Computed values

formula, space group, system, method, remark, result, measured
zirconia, P4_2/nmc, under biaxial strain of -1.6% in the (001) plane, PBEsol, -, strain normal to the (001) plane 0.751 %, -
Cu3Ba2LuO6, P4/mmm, [001] axis strained uniaxially by +0.8%, r2SCAN, -, lattice constant a 3.827 Å; lattice constant c 12.01 Å; density 6.948 g/cm³; mean distance to the nearest neighbour 2.070 Å; shortest distance from Cu to its first shell of neighbours 1.806 Å; longest distance from Cu to its first shell of neighbours 1.921 Å, "unstrained Cu3Ba2LuO6 (P4/mmm): a = 3.84, c = 11.841 Å (diffraction)"
Si8C5Ge3, Cm, [001] axis strained uniaxially by -1.2%, r2SCAN, -, volume 13.6 Å³ per atom, -
aluminum, -, -, RPBE, -, elastic constant C44 34.95 GPa; Poisson's ratio (Hill average) 0.320; longitudinal speed of sound in a polycrystal 6.658 km/s; transverse speed of sound in a polycrystal 3.426 km/s; elastic Debye temperature 445.8 K, "C44 = 28.4 GPa (cubic, single crystal), Poisson's ratio = 0.33 (fcc), longitudinal speed of sound = 6.36 km/s (298 K), transverse speed of sound = 3.04 km/s (approximate), Debye temperature = 398 K (representative value)"
scandium tantalate, Cmc2_1, [100] axis strained uniaxially by +1.2%, MACE-MPA-0+D3(BJ) (machine-learned potential), -, "energy relative to the unstrained cell 0.953 meV/atom; uniaxial stress, positive in tension 2.018 GPa", -
Co2GeSi, P2_1, under biaxial strain of -2.4% in the (100) plane, PBE, -, lattice constant a 4.645 Å; lattice constant b 4.429 Å; lattice constant c 4.441 Å; density 7.947 g/cm³; mean distance to the nearest neighbour 2.319 Å; shortest distance from Si to its first shell of neighbours 2.298 Å, -
alpha-aluminum fluoride, R-3c, under biaxial strain of +3% in the (0001) plane, PET-OMat-S (machine-learned potential), doubtful, "energy relative to the unstrained cell 2.457 meV/atom; mean in-plane stress, positive in tension 1.941 GPa", -
NaNbS2, P63/mmc, -1.5% biaxial strain in the (0001) plane, PET-MAD-S 1.6 (machine-learned potential), -, volume 17.5 Å³ per atom, unstrained NaNbS2 (P63/mmc): volume = 17.81 Å³/atom (diffraction)
MgSnTe2, P-6m2, pressurized to 2 GPa, rev-vdW-DF2, -, lattice constant a 4.422 Å; lattice constant c 17.21 Å; density 4.538 g/cm³; mean distance to the nearest neighbour 2.793 Å; shortest distance from Mg to its first shell of neighbours 2.667 Å; longest distance from Mg to its first shell of neighbours 2.861 Å, -
HfSiC2, P3m1, -, AM05, doubtful: it includes the strain energy of another functional's geometry, formation energy -0.05 eV per atom, -
VMo3Te2S6, Pm, +1.6% uniaxial strain along [100], LDA, -, "density of states within about 0.4 eV of the Fermi level 0.396 states/eV per atom; energy relative to the unstrained cell 2.790 meV/atom; uniaxial stress, positive in tension 2.593 GPa", -
SiGe, R3m, "+1% biaxial strain in the (0001) plane, other dimensions held", PBEsol, -, lowest optical phonon at the zone centre (negative if imaginary) 85.51 cm⁻¹, -